Simulation summary

With DFT (r2SCAN), we obtain for Nb$_{2}$Pt (space group I4/mcm) (on the lattice of Nb2Co) an intrinsic resistivity at 300 K of 53.7 μΩ-cm. Calculations on diplatinum silicide (space group Immm) with PET-OMat-S (machine-learned potential) yield an E$_{f}$ of -0.45 eV/atom. When Pt2Si (I4/mmm) is measured, the formation enthalpy is -190 kJ/mol (298.15 K, calorimetry). With rVV10, we obtain for LiScI$_{4}$ (space group P2/m) a mean atomic volume of 34.4 Å3/atom. With DFT (r2SCAN), we obtain for BaSrBeAs2 (space group Cm) a theoretical density of 4.425 g/cm^3, an average nearest-neighbor distance of 2.634 Å, a lattice parameter a of 17.93 Å, a lattice parameter b of 4.165 Å, a c of 7.726 Å and a ∠(a, c) of the conventional cell of 92.93 degrees. With SevenNet-l3i5 (machine-learned potential), we obtain for Sc$_{4}$Zr (space group I4/m) an E$_{f}$ of 0.00 eV/atom. Calculations on CsRbV$_{2}$N$_{4}$ (space group F$\bar{4}$3m) (+2% uniaxial strain along [110], other dimensions held) with DFT-LDA yield a calculated electronic band gap of 0.51 eV. Calculations on Zr$_{6}$Al$_{3}$CN$_{2}$ (space group C2/m) with PET-OMAD-S (machine-learned potential) yield a bulk modulus K of 124 GPa. Calculations on Ti$_{2}$AuAg$_{3}$ (space group P4mm) with PBEsol+SOC yield a DOS near E$_{F}$ (about ±0.2 eV) of 0.612 states/eV per atom, a maximum local spin moment of 0.400 Bohr magnetons and a largest magnitude of the atomic orbital moment μ$_{L}$ of 0.030 Bohr magnetons. Calculations on Sn$_{3}$SeS$_{5}$ (space group P3m1) (-0.75% biaxial strain in the (0001) plane) with LDA (VWN) yield a calculated electronic band gap of 0.64 eV. With r2SCAN+D3(BJ)-ATM, we obtain for ordered Cd$_{0.5}$Mg$_{0.5}$S (space group Pmn2$_{1}$) (-1.2% uniaxial strain along [001]) an ε$_{s}$ of 7.4. With DFT (r2SCAN), we obtain for ZrTa$_{2}$AlC$_{2}$ (space group P6$_{3}$mc) an E$_{f}$ of -0.75 eV/atom. With DFT (PBEsol), we obtain for YGeS (space group P4/nmm) an elastic stiffness coefficient c$_{33}$ of 154.9 GPa, an elastic stiffness coefficient c$_{44}$ of 38.64 GPa, a Poisson's ratio (Hill) of 0.236, an aggregate compressional wave velocity V$_{P}$ of 5.542 km s⁻¹, a transverse elastic wave velocity in the polycrystal of 3.256 km s⁻¹ and an elastic Debye temperature θ$_{D}$ of 394.6 K. With DFT (r2SCAN), we obtain for Zn$_{4}$TaNbN$_{6}$ (space group C2) a mean atomic volume of 12.4 Å3/atom. With HSE12s, we obtain for HfSSe (space group P3m1) a calculated direct gap E$_{g}$,dir of 2.459 eV. Calculations on Ca$_{5}$VO$_{6}$ (space group C2/m) (+2% uniaxial strain along [010]) with vdW-DF-C09 (remark: not the ground state) yield a maximum local spin moment of 2.520 Bohr magnetons. Calculations on Ba$_{2}$Pt$_{2}$Zn (space group R$\bar{3}$m) with DFT (r2SCAN) (remark: without LO-TO splitting) yield a highest Γ-point phonon frequency of 184 cm-1. Calculations on magnesium sulphate (space group I$\bar{4}$) (+1% uniaxial strain along [001], other dimensions held) with DFT (PBEsol) yield a calculated electronic band gap of 5.64 eV. With SevenNet-l3i5 (machine-learned potential), we obtain for Rb2H2SSe (space group Pm) an E$_{f}$ of -0.72 eV/atom. With DFT-LDA, we obtain for VS2 (space group R3m) (-1.2% uniaxial strain along [1-100]) a DOS near E$_{F}$ (about ±0.2 eV) of 1.012 states/eV per atom, a Fermi-surface average of v$_{F}$ of 1.979 10⁵ m/s and a maximum local spin moment of 0.000 Bohr magnetons. Calculations on Y$_{3}$AlN (space group Pm$\bar{3}$m) with BLYP yield a mean atomic volume of 22.7 Å3/atom. With hybrid DFT (HSE06), we obtain for GeSi$_{4}$C$_{4}$Sn (space group I$\bar{4}$) an average electron effective mass of 0.28 m₀. Calculations on Ca$_{3}$Al (space group P4/mmm) (on the lattice of Ca3Mg) with DFT (PBEsol) (remark: doubtful) yield a DOS near E$_{F}$ (about ±0.2 eV) of 1.363 states/eV per atom. With DFT-LDA, we obtain for Li$_{7}$TaO$_{6}$ (space group R3) (+2.4% biaxial strain in the (0001) plane, other dimensions held) a ΔE vs. the undeformed cell of 7.281 meV per atom and an average in-plane stress (σ$_{xx}$ + σ$_{yy}$)/2 (tensile > 0) of 5.149 GPa. With vdW-DF2, we obtain for KBeSb (space group P$\bar{6}$m2) a calculated direct gap E$_{g}$,dir of 1.104 eV.